Simulation summary

We ran HSE on ZrCuGa (P6̄m2) and found that its bulk modulus B0 is 126 GPa. We ran GGA-PBEsol on CuCdZn₅Se₇ (R3m) and found that its density of states within about 0.4 eV of the Fermi energy is 0.229 states/eV per atom. We ran PET-OMat-S (machine-learned potential) on LaHf₂Ga₂ (I4/mmm) and found that its elastic tensor component C44 is 44.39 GPa, its ν_VRH is 0.339, its aggregate compressional wave velocity VP is 3.522 km s⁻¹, its polycrystalline transverse sound velocity is 1.739 km s⁻¹ and its ΘD (elastic) is 203.1 K. We ran mBEEF on AgHSe (Aem2) and found that its reciprocal of the direction-averaged inverse hole effective mass is 0.500 m_e. When KAlH₂ (Cmcm) is calculated with GGA-PBEsol, the CBM effective mass is 0.28 m_e. When PbSi₃Ge₈ (P1) is calculated with GGA-PBEsol, the G_VRH is 44.13 GPa, the Young's modulus (Voigt–Reuss–Hill average) is 108.4 GPa, the highest Γ-point phonon frequency of the simulation cell is 386.8 cm^-1, the alloy formation enthalpy from the Imm2 parent compounds PbGe₂ and SiGe₂ is 22.01 meV/atom, the ν_VRH is 0.228 and the aggregate compressional wave velocity VP is 4.905 km s⁻¹. When Pd₂Te (P6₃/mmc) is calculated with r²SCAN (remark: without LO-TO splitting), the highest-frequency Γ mode without LO–TO splitting is 177 cm^-1. We ran SCAN on Pd₆HfSn (Fm3̄m) (remark: doubtful: it includes the strain energy of another functional's geometry) and found that its formation energy per atom is -0.68 eV/atom. We ran LDA on CsInI₂ (R3̄m) and found that its reciprocal of the direction-averaged inverse hole effective mass is 1.059 m_e, its G_VRH is 6.38 GPa, its Young's modulus (Voigt–Reuss–Hill average) is 17.06 GPa, its elastic tensor component C11 is 25.67 GPa and its elastic tensor component C12 is 9.94 GPa. We ran optB86b-vdW on ScZrRh₆ (P4/mmm) and found that its density of states within about 0.2 eV of the Fermi energy is 0.943 states/eV per atom. We ran PET-MAD-S 1.6 (machine-learned potential) on K2CdSiTe4 (I-42m) and found that its elastic tensor component C44 is 9.27 GPa, its ν_VRH is 0.259, its aggregate compressional wave velocity VP is 2.768 km s⁻¹, its polycrystalline transverse sound velocity is 1.579 km s⁻¹ and its ΘD (elastic) is 162.5 K. We ran r²SCAN on MnAgZnIn (P4mm) and found that its magnetic moment per atom is 0.89 μB per atom. We ran LDA on Ag₂B₂SeTe₃ (C2) (-1.5% (001) biaxial strain) and found that its ΔE vs. the undeformed cell is 3.493 meV/atom and its mean in-plane normal stress in the tension-positive convention is -1.734 GPa. We ran HSE on Ti₂CuAl₃ (R3̄m) and found that its formation energy per atom is -0.43 eV/atom. When cubic CaF₂ (uniaxial [110] strain of +2%) is calculated with HSE, the computed lowest direct band-gap energy E_dir is 9.627 eV. Measurements on unstrained CaF2 (Fm-3m) find a smallest direct gap of 12.1 eV (far-UV reflectance). When CaMgIn₄O₈ (Pm) is calculated with r²SCAN, the atomic volume is 13.9 Å³/atom.